Calculated properties

| formula | space group | system | theory | remark | result | observed |
|---|---|---|---|---|---|---|
| Sn2GeSiO8 | #35 | +1.5% biaxial strain parallel to (010) | PBEsol | - | E_strained − E_unstrained 7.878 meV per atom; average in-plane normal stress (+ tensile, − compressive) 8.261 GPa | - |
| FeSb | #63 | - | r2SCAN | - | net magnetic moment μ 0.00 μ_B/atom | - |
| Cr2WMoN4 | #156 | -1% biaxial strain parallel to (0001) | PBE | - | unit-cell parameter a 2.771 Å; cell length c 10.95 Å; density ρ 10.03 g cm⁻³; average nearest-neighbour interatomic distance 2.079 Å; shortest W–neighbor distance in the first coordination shell 2.114 Å; distance from W to its farthest first-shell neighbor 2.117 Å | - |
| WS2 | #205 | - | r2SCAN | doubtful: it includes the strain energy of another functional's geometry | total-energy difference E − E_R3m 698.5 meV per atom | - |
| Pb2TiSnO6 | #160 | at the lattice parameters of Pb2ZrSnO6 | PBE | - | theoretical smallest direct gap 2.216 eV | - |
| IrCuAl2 | #123 | (100) biaxial strain, ε∥ = -3%, ε⊥ = 0 | PBE | - | average nearest-neighbour interatomic distance 2.538 Å; shortest Ir–neighbor distance in the first coordination shell 2.571 Å; distance from Ir to its farthest first-shell neighbor 2.571 Å | - |
| SnGeSb8Se14 | #10 | - | LDA | - | theoretical energy gap 0.00 eV | - |
| Cu3Ag3Sn2 | #25 | - | MACE-MPA-0 (machine-learned potential) | without LO-TO splitting | top zone-centre optical mode 165 1/cm | - |
| InAlN2 | P3m1 | - | PBEsol | - | theoretical energy gap 0.63 eV | Al0.5In0.5N (alloy, wurtzite, P63mc): optical gap = 2.56 eV (film, sputtered on sapphire, degenerate n-type 10^20-10^21 cm-3, Burstein-Moss shifted) |
| Ba2TiSnO6 | #25 | +2% biaxial strain parallel to (001) | PBE | - | E_strained − E_unstrained 8.787 meV per atom; average in-plane normal stress (+ tensile, − compressive) 5.094 GPa | - |
| SnC | #187 | - | LDA | - | density of electronic states g(E) within roughly 0.2 eV on either side of the Fermi level 0.453 states/eV per atom; mean carrier speed at the Fermi energy 8.344 10⁵ m/s; total-energy difference E − E_Imm2 566.8 meV per atom | - |
| D03 Fe3Ga | Fm-3m | on the lattice of Fe3Al | PBE | - | bulk modulus B0 170 GPa | - |
| MgCdZnO3 | #4 | +1.5% biaxial strain parallel to (001) | PBEsol | doubtful: it relaxed to a cell whose proportions differ from the given one's by over 8% | volume per atom 13.1 Å³/atom | - |
| Ti5SiN8 | #166 | - | PET-MAD-S 1.6 (machine-learned potential) | - | lowest zone-center optical phonon frequency (negative if imaginary) 25.47 1/cm | - |
| FeAlF5 | #71 | - | PBEsol | - | volume per atom 11.7 Å³/atom | volume = 11.71 Å³/atom (diffraction) |
| ordered Sn0.125Ge0.25Si0.625 | #156 | +1.6% biaxial strain parallel to (0001) | revTPSS | - | theoretical energy gap 0.00 eV | - |
| Sn2ZnO3 | P4/nmm | at 2 GPa | MACE-MPA-0+D3(BJ) (machine-learned potential) | - | volume per atom 16.6 Å³/atom | - |
| FeMg2TaO6 | #225 | - | MACE-MPA-0 (machine-learned potential) | without LO-TO splitting | top zone-centre optical mode 802 1/cm | - |
| LiV2O4 | #227 | +1.5% biaxial strain parallel to (001) | r2SCAN | - | density ρ 4.076 g cm⁻³; average nearest-neighbour interatomic distance 1.949 Å; shortest Li–neighbor distance in the first coordination shell 1.944 Å; distance from Li to its farthest first-shell neighbor 1.944 Å; perpendicular strain ε⊥ along the (001) normal -1.573 % | - |
| cubic perovskite CsCaF3 | - | - | PBEsol | - | bulk modulus B0 54 GPa | bulk modulus = 50.9 GPa (from measured elastic constants) |
| CoF2 | #136 | -1.6% biaxial strain parallel to (001) | HSE03 | - | theoretical energy gap 4.46 eV | - |
| Mg2BeZnTe4 | #160 | - | MACE-MPA-0 (machine-learned potential) | - | bulk modulus B0 46 GPa | - |
| WC-type TaN | - | +0.5% biaxial strain parallel to (0001) | PBE | - | volume per atom 11.0 Å³/atom | unstrained TaN (P-6m2): volume = 10.78 Å³/atom (diffraction) |
| ordered Na1.5Li0.5O | #224 | - | MACE-MPA-0 (machine-learned potential) | - | ΔHf -1.37 eV/atom | - |